Within PBE, Ba2 O6 Pb1 Zr1 (P4/mmm, no. 123) (remark: without LO-TO splitting) is found to have a highest optical phonon frequency at Γ of 696 cm^-1. Within PBEsol, dhcp Al (P63/mmc) (at 6 GPa) (remark: without LO-TO splitting) is found to have a highest optical phonon frequency at Γ of 365 cm^-1. Within PBEsol, Ge1 O8 Sn1 Ti2 (Cmm2, no. 35) (cell parameters taken from Hf2SnGeO8) (remark: without LO-TO splitting) is found to have a highest optical phonon frequency at Γ of 688 cm^-1. Al4 As2 P1 Sb1 (Pm, no. 6) was studied in MACE-MPA-0 (machine-learned potential) (remark: without LO-TO splitting), where its highest optical phonon frequency at Γ equals 382 cm^-1. alpha-GaN (ε_[11-20] = +0.5%, uniaxial) was studied in PET-OMat-S (machine-learned potential) (remark: without LO-TO splitting), where its highest optical phonon frequency at Γ equals 669 cm^-1. Experimentally, unstrained GaN (P63mc) has a highest zone-centre phonon of 692 cm⁻¹ (300 K, inelastic x-ray scattering). Within PET-OMat-S (machine-learned potential), Ag3Cu3Sn2 (Pm) (remark: without LO-TO splitting) is found to have a highest optical phonon frequency at Γ of 182 cm^-1. Cd1 Te2 Zn1 (P-4m2, no. 115) (ε_[001] = -0.8%, uniaxial) was studied in PBE (remark: without LO-TO splitting), where its highest optical phonon frequency at Γ equals 157 cm^-1. Al1 C1 Mo1 (P31m, no. 157) was studied in PET-MAD-S 1.6 (machine-learned potential) (remark: without LO-TO splitting), where its highest optical phonon frequency at Γ equals 701 cm^-1. Cd1 Hg3 Se4 (P-43m, no. 215) ((001) plane strained biaxially by -1%) was studied in LDA (remark: without LO-TO splitting), where its highest optical phonon frequency at Γ equals 190 cm^-1. Within r²SCAN, GaAl2AsSb2 (Imm2) (remark: without LO-TO splitting) is found to have a highest optical phonon frequency at Γ of 351 cm^-1. wurtzite AlAs (P6_3mc, no. 186) (ε_[11-20] = -3.6%, uniaxial) was studied in PBEsol (remark: without LO-TO splitting), where its highest optical phonon frequency at Γ equals 368 cm^-1. Experimentally, unstrained AlAs (zinc blende, F-43m) has a highest zone-centre phonon of 363 cm⁻¹ (Raman). Ba2 Mn1 O6 Sn1 (P4/mmm, no. 123) was studied in SevenNet-l3i5 (machine-learned potential) (remark: not the ground state; without LO-TO splitting), where its highest optical phonon frequency at Γ equals 592 cm^-1.